First-principles data

| Crystal | Symmetry | Functional | Result | observed |
|---|---|---|---|---|
| rutile NbO2 | - | rev-vdW-DF2 | volume 12.0 Å³/atom | NbO2 (I41/a): volume = 11.59 Å³/atom (diffraction) |
| ordered HgTe0.5S0.5 | P4/mmm | DFT (r2SCAN) | density of states within about 0.2 eV of the Fermi level 0.477 states/eV per atom; mean Fermi velocity 6.217 10⁵ m/s | - |